DFT results

| formula | symmetry | system | measured | method | remark | result |
|---|---|---|---|---|---|---|
| Ag2GaLa4Zn | R3m | R3m order with 75% unlike pairs | - | PET-OMAD-S (machine-learned potential) | - | mean atomic volume 26.0 Å3/atom |
| FePdP | P4/nmm | - | - | r2SCAN-L | - | net spin moment 0.27 Bohr magnetons per atom |
| RbScS2 | P63/mmc | - | RbScS2 (R-3m): volume 23.98 Å³/atom (293 K, diffraction) | SevenNet-l3i5 (machine-learned potential) | - | mean atomic volume 24.5 Å3/atom |
| BiO6OsSr2 | R-3 | on the lattice of Ba2OsBiO6 | - | DFT-HSE06 | - | calculated electronic band gap 1.95 eV |
| Fe4Si4U | I4/m | - | - | HISS | not the ground state | near-Fermi-level density of states (DOS, window half-width ≈ 0.2 eV) 0.202 states/eV per atom; spin polarization near the Fermi level -22.83 %; largest on-site spin moment 2.010 μB |
| HgMg2STe4Zn2 | P1 | - | - | DFT-PBEsol | - | electron band mass 0.10 m_e |
| AgCuZn4 | C2/m | - | - | DFT-r2SCAN | - | bulk modulus B0 112 GPa |
| β-krypton(II) fluoride | P42/mnm | at 4 GPa | - | HSE06+D3 | - | mean atomic volume 17.3 Å3/atom |
| C5H4Cl2OS2 | C2/c | - | - | r2SCAN+D3(BJ) | - | bulk modulus B0 12 GPa |
| Bi4Hf2Ta3 | Cm | - | - | DFT-PBEsol | - | near-Fermi-level density of states (DOS, window half-width ≈ 0.2 eV) 0.609 states/eV per atom |
| MoS4Te2W2 | P3m1 | - | - | HSE06+D3(BJ) | doubtful: it includes the strain energy of another functional's geometry | ΔEf -0.67 eV per atom |
| HgSeSnTe | P63mc | at 1.5 GPa | - | r2SCAN+rVV10 | - | optical transition energy (median) 3.100 eV |
| Al5AsInSb5 | P3m1 | - | - | DFT-r2SCAN | - | calculated electronic band gap 0.84 eV |
| SiGe5N8 | Pm | +5.4% shear strain between [001] and [010] | - | DFT-HSE06 | - | electron band mass 0.30 m_e |
| Pt3Si | C2/m | -0.75% biaxial strain in the (001) plane | - | DFT-PBEsol | - | near-Fermi-level density of states (DOS, window half-width ≈ 0.2 eV) 0.214 states/eV per atom; E(ε) − E(0) 1.413 meV/atom; average in-plane stress (σxx + σyy)/2 (tensile > 0) -2.031 GPa |
| cubic CaRuO3 | Pm-3m | - | CaRuO3 (Pnma): volume 11.29 Å³/atom (diffraction) | SCAN+rVV10 | - | mean atomic volume 11.7 Å3/atom |
| MgPt5Pd2 | I4/mmm | - | - | MACE-MPA-0 (machine-learned potential) | - | elastic stiffness coefficient c44 91.82 GPa; ν (Hill average) 0.334; polycrystalline longitudinal sound velocity 4.146 km s⁻¹; polycrystalline transverse sound velocity 2.068 km s⁻¹; elastic Debye temperature θD 277.6 K |
| Hf2Mn2Si4VZr | Cm | +0.8% uniaxial strain along [010] | - | DFT-HSE06 | - | calculated electronic band gap 0.00 eV |
| Hf2MgN | C2/m | - | - | PET-OMat-S (machine-learned potential) | without LO-TO splitting | highest-frequency Γ mode without LO–TO splitting 512 cm⁻¹ |
| WIrNi4 | F-43m | -1.5% biaxial strain in the (001) plane | - | DFT-r2SCAN | - | theoretical density 14.76 g/cc; mean nearest-neighbor separation 2.410 Å; shortest Ni–neighbor distance in the first coordination shell 2.276 Å; maximum first-shell bond length around nickel 2.312 Å; out-of-plane strain ε⊥ for the (001) orientation 1.345 % |
| HfS4Ti | P-3m1 | - | - | r2SCAN+rVV10 | - | calculated electronic band gap 0.37 eV |
| Al3N2As | I-4m2 | +1.5% biaxial strain in the (001) plane, other dimensions held | - | PET-OMAD-S (machine-learned potential) | without LO-TO splitting | highest-frequency Γ mode without LO–TO splitting 575 cm⁻¹ |
| H4O2SSeSi2 | Pc | - | - | r2SCAN+D3(BJ) | doubtful | electron band mass 2.08 m_e |
| Bi2Sb2Te3 | R-3m | - | - | rVV10 | - | elastic stiffness coefficient c44 27.23 GPa; ν (Hill average) 0.269; polycrystalline longitudinal sound velocity 2.978 km s⁻¹; polycrystalline transverse sound velocity 1.673 km s⁻¹; elastic Debye temperature θD 169.5 K |
| Al3AsSe4Zn | P1 | - | - | DFT-r2SCAN | - | ΔEf -0.91 eV per atom |
| Ta3W2 | I4/mmm | - | Ta0.60W0.40 (alloy, A2 (bcc), Im-3m): Debye temperature 291 K (calorimetric, low-temperature limit) | EAM (force field) | - | elastic stiffness coefficient c44 111.5 GPa; ν (Hill average) 0.319; polycrystalline longitudinal sound velocity 4.465 km s⁻¹; polycrystalline transverse sound velocity 2.302 km s⁻¹; elastic Debye temperature θD 298.4 K |
| AlInS3 | P63/mmc | +1% biaxial strain in the (10-10) plane | - | DFT-PBEsol | doubtful | directionally averaged hole effective mass (harmonic mean) 0.857 m_e |
| CrTi2HfN4 | R3m | at 6 GPa | - | PBEsol+DMFT | - | highest long-lived on-site d-electron moment in the paramagnetic (PM) phase 1.787 μB; instantaneous d-shell moment (maximum over sites) 2.357 μB |
| CoRuSc4 | P4/mmm | - | - | DFT-PBEsol | - | unit-cell parameter a 3.148 Å; c-axis length 11.40 Å; theoretical density 4.991 g/cc; mean nearest-neighbor separation 2.687 Å |
| AsPdRh | P4/nmm | -0.8% uniaxial strain along [100] | - | DFT-r2SCAN | - | c-axis length 6.182 Å; theoretical density 10.15 g/cc; mean nearest-neighbor separation 2.411 Å; shortest Pd–neighbor distance in the first coordination shell 2.398 Å; maximum first-shell bond length around palladium 2.398 Å; average strain perpendicular to the loading direction 0.281 % |
| C24H56BiI9N4 | P-1 | +3% uniaxial strain along [010] | C24H56BiI9N4 (P-1): a = 8.535, b = 10.204, c = 14.076 Å (290 K, X-ray diffraction, on the paper's own axes) | DFT-HSE06 | doubtful: the cell may not be fully relaxed | unit-cell parameter a 8.718 Å; c-axis length 14.60 Å |
| GaY3Zn2 | P-3m1 | +2.4% biaxial strain in the (0001) plane | - | HSEsol | - | near-Fermi-level density of states (DOS, window half-width ≈ 0.2 eV) 0.621 states/eV per atom; E(ε) − E(0) 13.05 meV/atom; average in-plane stress (σxx + σyy)/2 (tensile > 0) 3.667 GPa |